| formula | symmetry | case | theory | result | experiment |
|---|---|---|---|---|---|
| ordered Cd0.125Hg0.375Zn0.5Se | P3m1, no. 156 | - | DFT-r2SCAN | shear modulus (Hill average) 19.38 GPa; Young's modulus (Hill average) 52.13 GPa; elastic constant C11 80.08 GPa; elastic constant C12 43.39 GPa; elastic constant C13 38.90 GPa | - |
| Ta2Ru4CoNi intermetallic | P4/mmm, no. 123 | - | TM | density of states within about 0.2 eV of the Fermi level 0.989 states/eV per atom | - |
| Nb5CN4 | R-3m, no. 166 | - | PET-OMat-S (machine-learned potential) | lowest optical phonon at the zone centre (negative if imaginary) 78.92 cm⁻¹ | - |
| Ti2V2Si2C | Cm, no. 8 | external pressure of 9 GPa | DFT-r2SCAN | calculated band gap 0.00 eV | - |
| B20 ruthenium monosilicide | - | (111) in-plane biaxial strain of +0.75% | DFT-PBEsol | energy relative to the unstrained cell 2.102 meV/atom; mean in-plane stress, positive in tension 3.444 GPa | - |
| TaCu6Al5 intermetallic | Cmmm, no. 65 | (001) in-plane biaxial strain of +2.4% | DFT-HSE06 | volume 13.8 Å³ per atom | - |
| LaCuO3 | R-3c | - | DFT-r2SCAN | volume 11.5 Å³ per atom | volume = 11.54 Å³/atom (diffraction) |
| HfPdPtAl intermetallic | F-43m, no. 216 | - | MS-PBEl | formation energy -1.03 eV per atom | - |
| potassium tetrachloroaurate | P21/c, no. 14 | ε_[010] = +1.6%, uniaxial | DFT-r2SCAN | volume 28.4 Å³ per atom | unstrained KAuCl4 (P21/c): volume = 27.61 Å³/atom (diffraction) |
| C6H8Cl4Hg2N2 | P-1 | - | rVV10 | bulk modulus 15 GPa | - |
| Co3GaAl2In | C2/m | -3% biaxial strain in the (001) plane | PET-OMat-S (machine-learned potential) | energy relative to the unstrained cell 24.17 meV/atom; mean in-plane stress, positive in tension -9.788 GPa | - |
| LaRuSn intermetallic | P4/nmm, no. 129 | - | DFT-PBEsol | calculated band gap 0.00 eV | - |